Compound; Space group; System; Method; Remark; Result; experiment
Cd₃STe₂; Cmc2₁; -; PET-OMAD-S (machine-learned potential); -; "mean lattice thermal conductivity at 300 K 3.267 W/(m K); mean lattice thermal conductivity at 300 K with a single isotope of each element 3.309 W/(m K)"; -
Ag₂BaGeS₄; I222; -; PET-OMat-S (machine-learned potential); -; "mean lattice thermal conductivity at 300 K 0.517 W/(m K); mean lattice thermal conductivity at 300 K with a single isotope of each element 0.519 W/(m K)"; -
CuAu-ordered Ga2PAs; P-4m2; -; PET-OMat-S+D3(BJ) (machine-learned potential); -; "mean lattice thermal conductivity at 300 K 35.49 W/(m K); lattice thermal conductivity across the c axis at 300 K 37.01 W/(m K); lattice thermal conductivity along the c axis at 300 K 32.44 W/(m K); mean lattice thermal conductivity at 300 K with a single isotope of each element 36.31 W/(m K)"; GaP0.5As0.5 (alloy, F-43m): thermal conductivity 0.14 W/(cm K) (polycrystal, 273 K, Te-, Se- or Si-doped, n = 2-4e18 cm-3)
half-Heusler YNiBi; F-43m; -; PET-MAD-S 1.6 (machine-learned potential); -; "mean lattice thermal conductivity at 300 K 6.466 W/(m K); mean lattice thermal conductivity at 300 K with a single isotope of each element 6.526 W/(m K)"; -
Cd2TeSe; P-4m2; -; PET-OMat-S (machine-learned potential); -; "mean lattice thermal conductivity at 300 K 4.614 W/(m K); lattice thermal conductivity across the c axis at 300 K 4.706 W/(m K); lattice thermal conductivity along the c axis at 300 K 4.431 W/(m K); mean lattice thermal conductivity at 300 K with a single isotope of each element 4.676 W/(m K)"; -
ordered Mg₀.₂₅Zn₀.₇₅O; P4̄3m; under 4 GPa; PET-MAD-S 1.6+D3(BJ) (machine-learned potential); -; "mean lattice thermal conductivity at 300 K 36.63 W/(m K); mean lattice thermal conductivity at 300 K with a single isotope of each element 40.69 W/(m K)"; -
selenium trioxide; Pnna; -; PET-OMAD-S+D3(BJ) (machine-learned potential); -; "mean lattice thermal conductivity at 300 K 20.37 W/(m K); mean lattice thermal conductivity at 300 K with a single isotope of each element 20.90 W/(m K)"; -
Bi2S3; R-3c; -; PET-OMat-S+D3(BJ) (machine-learned potential); -; "mean lattice thermal conductivity at 300 K 1.578 W/(m K); lattice thermal conductivity across the c axis at 300 K 1.570 W/(m K); lattice thermal conductivity along the c axis at 300 K 1.595 W/(m K); mean lattice thermal conductivity at 300 K with a single isotope of each element 1.580 W/(m K)"; "Bi2S3 (Pnma): thermal conductivity 0.74 W/(m K) (polycrystal, 298 K, approximate, spark plasma sintered, 200-300 nm grains, 96.8% dense), thermal conductivity 0.8 W/(m K) (undoped bulk); Bi2S3 (orthorhombic, Pnma): thermal conductivity 0.61 W/(m K) (polycrystal, 298 K, undoped, spark plasma sintered, fine-grained)"
zinc-blende SiGe; F-43m; -; PET-MAD-S 1.6 (machine-learned potential); -; "mean lattice thermal conductivity at 300 K 133.1 W/(m K); mean lattice thermal conductivity at 300 K with a single isotope of each element 189.1 W/(m K)"; -
B₅P₃AsSb; R3m; -; DFT-r2SCAN; doubtful; "mean lattice thermal conductivity at 300 K 153.7 W/(m K); lattice thermal conductivity along the c axis at 300 K 49.31 W/(m K); mean lattice thermal conductivity at 300 K with a single isotope of each element 170.8 W/(m K)"; -
Cu2HgSnTe4; I-42m; -; DFT-PBEsol; doubtful; "mean lattice thermal conductivity at 300 K 3.003 W/(m K); lattice thermal conductivity across the c axis at 300 K 3.247 W/(m K); mean lattice thermal conductivity at 300 K with a single isotope of each element 3.030 W/(m K)"; thermal conductivity 1.1 W/(m K) (295 K, less the electrons' part, lattice part)
ordered In₀.₅Ga₀.₅As; Pmn2₁; -; PET-MAD-S 1.6 (machine-learned potential); -; "mean lattice thermal conductivity at 300 K 15.91 W/(m K); mean lattice thermal conductivity at 300 K with a single isotope of each element 16.01 W/(m K)"; In0.5Ga0.5As (alloy, F-43m): thermal conductivity 0.05 W/(cm K) (polycrystal, lattice part, minimum of the alloy series)
ordered Mg₀.₅Zn₀.₅S; P3m1; -; PET-MAD-S 1.6 (machine-learned potential); -; "mean lattice thermal conductivity at 300 K 18.98 W/(m K); lattice thermal conductivity across the c axis at 300 K 20.20 W/(m K); lattice thermal conductivity along the c axis at 300 K 16.52 W/(m K); mean lattice thermal conductivity at 300 K with a single isotope of each element 19.89 W/(m K)"; -
ceria (CeO₂); -; biaxial ε_∥ = -2.4%, (001) plane; PET-OMat-S (machine-learned potential); -; "mean lattice thermal conductivity at 300 K 17.17 W/(m K); lattice thermal conductivity across the c axis at 300 K 17.00 W/(m K); lattice thermal conductivity along the c axis at 300 K 17.52 W/(m K); mean lattice thermal conductivity at 300 K with a single isotope of each element 17.20 W/(m K)"; unstrained CeO2 (Fm-3m): thermal conductivity 12.1 W/(m K) (ceramic, 99+% pure, density 7.0 g/cm3), thermal conductivity 11.5 W/(m K) (ceramic, 310.9 K, bulk density 6.20 g/cm3)
zinc-blende cadmium selenide; -; -; DFT-PBEsol; -; "mean lattice thermal conductivity at 300 K 9.045 W/(m K); mean lattice thermal conductivity at 300 K with a single isotope of each element 9.369 W/(m K)"; CdSe (hexagonal, P63mc): thermal conductivity 0.09 W/(cm K)
CdCa₃F₈; Pm3̄m; -; DFT-PBEsol; doubtful: two programs disagree under PBEsol; "mean lattice thermal conductivity at 300 K 4.609 W/(m K); mean lattice thermal conductivity at 300 K with a single isotope of each element 4.625 W/(m K)"; -